Computed values

As measured, SrFCl (P4/nmm) has an electronic permittivity of 2.71 (in the basal plane) and a refractive index of 1.627 (at 589 nm, least principal value).
Task: estimate the GGA-PBE result for matlockite-type SrFCl [P4/nmm].
Answer: lowest optical phonon at the zone centre (negative if imaginary) 98.37 cm⁻¹, mean electronic relative permittivity 2.864, long-wavelength refractive index (mean over directions) 1.692 and birefringence (extraordinary less ordinary index) -0.018

Task: estimate the GGA-PBEsol result for Ti2PbSrO6 [Pmm2] (+1.6% isotropic strain within the (100) plane).
Answer: longest distance from Pb to its first shell of neighbours 2.550 Å and strain normal to the (100) plane -1.022 %

Measurements on SnO (Cmc21) at ambient pressure find a volume of 19.88 Å³/atom (diffraction).
Q: What does PBE+D3(BJ) give for tin monoxide [Cmc21] (under 0.5 GPa)?
A: The volume is 17.2 Å³ per atom.

Q: What does GGA-PBE give for SnGe5N8 [R-3m]?
A: The lattice constant a is 5.967 Å, the lattice constant c is 14.76 Å, the density is 6.502 g/cm³ and the mean distance to the nearest neighbour is 1.966 Å.

Q: What does r²SCAN give for GeSn4S2Te3 [I4mm]?
A: The lattice constant a is 4.331 Å, the lattice constant c is 30.99 Å, the density is 5.681 g/cm³, the mean distance to the nearest neighbour is 2.795 Å, the shortest distance from Te to its first shell of neighbours is 2.961 Å and the longest distance from Te to its first shell of neighbours is 3.713 Å.

Q: What does GGA-PBEsol give for LaLi2In [Fm-3m] (at 1 GPa)?
A: The computed band gap is 0.00 eV.

Q: What does GGA-PBE give for In4P3As [Amm2] (sheared by +3% between the [100] and [001] axes)?
A: The mean distance to the nearest neighbour is 2.586 Å, the shortest distance from In to its first shell of neighbours is 2.577 Å and the longest distance from In to its first shell of neighbours is 2.654 Å.

Task: estimate the GGA-PBEsol result for SiAs2O7 [P63/m].
Answer: mean electron effective mass 0.54 electron masses